First-principles data

MoReC2S2 (P2/m)
functional: DFT-PBE
enthalpy of formation: 0.5 eV/atom

karrooite (MgTi2O5), +1% isotropic strain within the (100) plane
functional: DFT-PBE
remark: doubtful
harmonic average of the effective mass of holes over crystal directions: 1.112 m_e

CdSe (Fm-3m)
functional: r2SCAN+rVV10
remark: doubtful
DOS within ~0.2 eV of E_F: 0.064 states/eV per atom

ZrTiN2 (P-6m2)
functional: DFT-PBEsol
magnetization M: 0.1 μB per atom

InGaO3 (R3c), +1.6% isotropic strain within the (11-20) plane
functional: DFT-r2SCAN
unit cell dimension a: 5.312 angstrom
cell parameter along the c axis: 14.04 angstrom
crystal density: 6.851 g/cm^3
mean distance to the closest neighbouring atom: 1.983 angstrom
shortest In–neighbor distance in the first coordination shell: 2.115 angstrom
longest In–neighbour distance in the first coordination sphere: 2.270 angstrom

Al2AsSb (R3m), -1% isotropic strain within the (11-20) plane
functional: CHGNet 0.3.0 (machine-learned potential)
volume per atom: 26 Å³/atom

CoCu3 (R-3m), (11-20)-plane biaxial strain: -4.5%, cell clamped out of plane
functional: WC
DOS within ~0.2 eV of E_F: 0.654 states/eV per atom
avg. Fermi velocity v_F: 4.189 10⁵ m/s
spin polarization near the Fermi level: -43.02 %
highest spin magnetic moment among all atomic sites: 1.297 Bohr magnetons

Mg4SnSiO8 (F-43m)
functional: DFT-PBEsol
Poisson's ratio (Voigt–Reuss–Hill average): 0.283
polycrystalline longitudinal sound velocity: 7.905 km s⁻¹
polycrystalline shear wave velocity: 4.351 km s⁻¹
Debye temperature derived from elastic moduli: 660.9 K

InAuSe (Cmme)
functional: DFT-PBE
remark: doubtful
enthalpy of formation: 0.0 eV/atom

SiC (P63mc), +1% biaxial strain in the (0001) plane
functional: DFT-PBEsol
volume per atom: 11 Å³/atom
measured: unstrained SiC (R3m): volume = 10.35 Å³/atom (diffraction)

Cs5RbBr6 (P2/m)
functional: PET-MAD-S 1.6 (machine-learned potential)
Voigt–Reuss–Hill shear modulus: 9.69 GPa
polycrystalline Young's modulus (Hill): 23.54 GPa

TaSi2C3 (Imm2)
functional: DFT-PBE
crystal density: 6.437 g/cm^3
mean distance to the closest neighbouring atom: 1.940 angstrom
unit cell dimension a: 3.158 angstrom
lattice parameter b: 9.752 angstrom
cell parameter along the c axis: 4.576 angstrom
mean distance between the tantalum site and the 4 closest atoms: 2.109 angstrom